Simulation summary

crystal & space group & system & experimental value & theory & calculated smallest direct gap [eV] \\
\hline
MgZn4S3Se2 & R3m, no. 160 & - & - & HSE & 2.889 \\
rock-salt barium sulfide & - & - & smallest direct gap = 3.94 eV (NaCl structure, 2 K, at X) & r2SCAN+D3(BJ) & 2.635 \\
zinc-blende aluminum nitride & - & - & AlN (F-43m): smallest direct gap = 5.93 eV (film, spectroscopic ellipsometry) & B3LYP & 5.957 \\
MgZn3O4 & P3m1, no. 156 & -3% strain applied along the [0001] axis & MgZn3O4 (alloy, P63mc): band gap = 3.83 eV (film, optical absorption) & PBE+D4 & 1.181 \\
BaSr2Ti3O9 & P-3m1, no. 164 & under biaxial strain of +2.25% in the (0001) plane & - & HSE & 3.223 \\
ScYO3 & R-3c & - & - & HSE06+D3(BJ) & 4.951 \\
SiGeO4 & P21 & - & - & HSE & 6.220 \\
Sc2GeSiO7 & Cm, no. 8 & using the In2GeSiO7 cell parameters & - & r²SCAN & 4.942 \\